compound	symmetry	case	method	computed band gap [eV]	experimental value
CuLi	Pm-3m	on the lattice of PdLi	HSE06	0.0	-
tetragonal SrAl2Te4	No. 125	-	LC-ωPBE	6.3	-
CsK2BiF6	R3	-	DD-PBE0	8.8	-
rhombohedral TaW4	No. 166	biaxially strained by -1% in the (11-20) plane	LDA	0.0	-
rock-salt ScN	Fm-3m	-1.5% biaxial strain in the (110) plane	HSE06	0.8	unstrained ScN (rock salt, Fm-3m): band gap = 1.2 eV (ARPES)
cubic Ti2NbCu	No. 225	-	WC+SOC	0.0	-
BaMg2PtSi	I4mm	-	r2SCAN+rVV10	0.0	-
tetragonal Ba4GeS5	No. 79	at 2 gigapascals	HSE12	3.1	-
tetragonal Al3P2As	No. 115	-	AM05	1.3	-
tetragonal Ti3Se2	No. 139	fixed Hf3Se2 cell	HSE06	0.0	-
rhombohedral RaIn2H6	No. 160	-	HSE06	2.8	-
triclinic MgGa2Te3Se	No. 1	-	HSE06	2.4	-